First-principles data

At the r²SCAN level, Li2BiInS4 (C2/c) shows an ε_s of 64.4.
According to r²SCAN, ReP (Pnma) has a formation energy per atom of -0.33 eV per atom.
According to r²SCAN, CsB3O5 (P41) has a volume per atom of 15.3 Å³ per atom. As measured, CsB3O5 (P212121) has a volume of 13.35 Å³/atom (diffraction).
According to r2SCAN, of the electrons alone, at long wavelengths, cubic perovskite cesium tin trichloride has an optical anisotropy Δn of 0.000 and a refr. index of 2.278.
At the HSE level, CuBe2GaS4 (I-4) shows a calculated smallest direct band-gap energy E_g,dir of 3.36 eV, a ρ of 3.54 g/cm3 and an E_hull (compound itself excluded from the hull) of 19 meV atom⁻¹.
According to linear response in PBEsol, Y2TcH6 (Fm-3m) has an electron-phonon coupling constant of 1.51.
At the r²SCAN level, Na2PtAg3 (R-3m) shows a ρ of 7.88 g/cm3, an E_hull (compound itself excluded from the hull) of 5 meV atom⁻¹ and a N(E_F) of 0.25 per eV per atom.
According to HSE, indium monoselenide (Pnnm) has a calculated smallest direct band-gap energy E_g,dir of 1.86 eV. Measurements on InSe (rhombohedral, R3m) find a smallest direct gap of 1.35 eV.
At the r²SCAN level, ordered K0.5Na0.5TmPb2 (P4/mmm) shows a ρ of 8.70 g/cm3, an E_hull (compound itself excluded from the hull) of 38 meV atom⁻¹ and a N(E_F) of 0.28 per eV per atom.
At the G0W0 with spin-orbit coupling level, SrGa2AsH2 (P1) shows a calculated band gap of 1.39 eV.
According to r²SCAN, C15 LuRh2 (Fd-3m) has an ω_log (r2SCAN) of 12.8 meV and a twice the first moment of the Eliashberg function α²F(ω) of 82 meV².
According to GGA-PBEsol, Zr6N (R-3) has a direction-averaged CLTE (PBEsol, full QHA, T = 300 K) of 6.5 ppm/K and a proportion of the expansion from γ > 0 modes offset by γ < 0 modes at 300 K in PBEsol of 0.0 %.
According to r2SCAN+rVV10, LiZnSiPN4 (I-4) has a position of the highest-frequency N-14 NQR line of 1.901 MHz.
At the r2SCAN+rVV10 level, CsTlI2 (P4/mmm) shows a ρ of 5.91 g/cm3 and an atomization energy per atom of 2.74 eV per atom.
According to r2SCAN+rVV10, TlGe2IBr4 (I4/mcm) has a volume per atom of 31.7 Å³ per atom.
According to r2SCAN+rVV10, Tl2BaIn2I6 (I4/mmm) has a volume per atom of 39.7 Å³ per atom.